GGA-PBEsol predicts that W2Mo (P-3m1) (+1.5% biaxial strain in the (0001) plane) has an a of 4.517 Å, a c-axis lattice parameter of 2.692 Å, a density of 16.18 g/cc, an average nearest-neighbor distance of 2.692 Å, a distance from molybdenum to the closest atom in its first coordination shell of 2.692 Å and a distance from molybdenum to the furthest atom in its first coordination sphere of 2.756 Å.
GGA-PBE gives CuZnH₃ (#221) (at a pressure of 3 GPa) an a of 3.479 Å, a density of 5.202 g/cc, an average nearest-neighbor distance of 1.884 Å, a distance from zinc to the closest atom in its first coordination shell of 1.740 Å, a distance from zinc to the furthest atom in its first coordination sphere of 1.740 Å and a volume change of -3.845 %.
GGA-PBE gives RhPtO4 (Pmmm) (+2.4% biaxial strain in the (001) plane) an a of 3.243 Å, a cell length b of 6.599 Å, a c-axis lattice parameter of 6.373 Å, a density of 8.813 g/cc, an average nearest-neighbor distance of 2.005 Å and a distance from rhodium to the closest atom in its first coordination shell of 1.969 Å.
GGA-PBEsol predicts that AuCuHg2Si2 (F222) (at 5 GPa) has an a of 5.232 Å, a cell length b of 8.214 Å, a c-axis lattice parameter of 9.429 Å, a density of 11.77 g/cc, an average nearest-neighbor distance of 2.642 Å and a distance from gold to the closest atom in its first coordination shell of 2.616 Å.
GGA-PBEsol gives Pb₂ZrTiO₆ (#107) (uniaxial [001] strain of +1.6%) an a of 5.647 Å, a c-axis lattice parameter of 8.429 Å, a density of 8.026 g/cc, an average nearest-neighbor distance of 2.044 Å, a distance from lead to the closest atom in its first coordination shell of 2.535 Å and a distance from lead to the furthest atom in its first coordination sphere of 2.870 Å.
PBE+D3(BJ) gives NiPS₃ (#12) ((001) biaxial strain, ε = -0.5%) an a of 5.720 Å, a cell length b of 9.911 Å, a c-axis lattice parameter of 6.455 Å, a density of 3.527 g/cc, an average nearest-neighbor distance of 2.109 Å and a distance from nickel to the closest atom in its first coordination shell of 2.400 Å. Experimentally, NiPS3 (C2/m) has a = 5.812 Å (on the paper's own axes).
GGA-PBEsol predicts that ZnNi₃O₄ (#166) ((0001) biaxial strain, ε = +1%) has an a of 5.950 Å, a c-axis lattice parameter of 7.099 Å, a density of 6.992 g/cc, an average nearest-neighbor distance of 2.086 Å, a distance from nickel to the closest atom in its first coordination shell of 2.086 Å and a distance from nickel to the furthest atom in its first coordination sphere of 2.086 Å.
r²SCAN gives KAlRu₂O₆ (#44) ((001) biaxial strain, ε = -1%) an a of 5.743 Å, a cell length b of 7.135 Å, a c-axis lattice parameter of 5.211 Å, a density of 5.665 g/cc, an average nearest-neighbor distance of 1.909 Å and a distance from potassium to the closest atom in its first coordination shell of 2.296 Å.